Simulation summary

Q: What does r2SCAN+rVV10 give for monoclinic Al2Mg2KSbTe4 [No. 5]?
A: The E_f is -0.72 eV per atom.

Measurements on ScF3 (Pm-3m) find a volume of 16.15 Å³/atom (300 K, diffraction) and a formation enthalpy of -1658 kJ/mol, or -4.296 eV/atom (298 K).
Q: What does a learned potential, on a structure that the potential relaxed and DFT didn't give for cubic ScF3 [No. 221]?
A: The MLIP-relaxed volume (no DFT relaxation) is 16.21 Å³ per atom, the formation energy from a machine-learning potential on its own relaxed structure without DFT relaxation is -4.272 eV per atom and the MLIP energy above competing phases (MLIP-relaxed structure, no DFT relaxation) is -4241 meV per atom.

Task: estimate the r²SCAN result for ErTmAu2 [Fm-3m].
Answer: electrical resistivity at 300 K 23.8 μΩ cm

Q: What does r²SCAN give for a (103)-oriented surface of tetragonal Ir2SrAs2 [No. 139]?
A: The surface energy σ is 0.63 J m-2.

Task: estimate the r²SCAN result for Ta3Si [Pnma].
Answer: net spin moment 0.00 Bohr magnetons per atom

Q: What does r²SCAN give for the (102) surface of Ti2MoBe [P4/mmm]?
A: The surface energy σ is 2.25 J m-2.

Q: What does r²SCAN give for trigonal ordered TaGe1.5Si0.5 [No. 151]?
A: The average formation energy E_f for a vacancy set is 1.12 eV.

Q: What does r²SCAN give for the (10-11) surface of RbInO2 [R-3m]?
A: The surface energy σ is 0.60 J m-2.

Q: What does r²SCAN give for tetragonal Al2ThLa8SrN5 [No. 123]?
A: The volume is 24.0 Å³ per atom.

Q: What does r2SCAN+rVV10 give for trigonal In3La9C2 [No. 164]?
A: The theoretical density is 6.51 g/cm3, the E_compound − E_competing phases is -21 meV per atom, the cohesive energy of the solid is 4.87 eV per atom and the density of states at the Fermi level is 0.53 per eV per atom.

Task: estimate the r²SCAN result for the (10-11) surface of Cu3Ta4O12 [R3c].
Answer: surface energy σ 1.01 J m-2

Q: What does r²SCAN give for CsNb9C6Se6 [P-31m]?
A: The bulk modulus B is 71 GPa.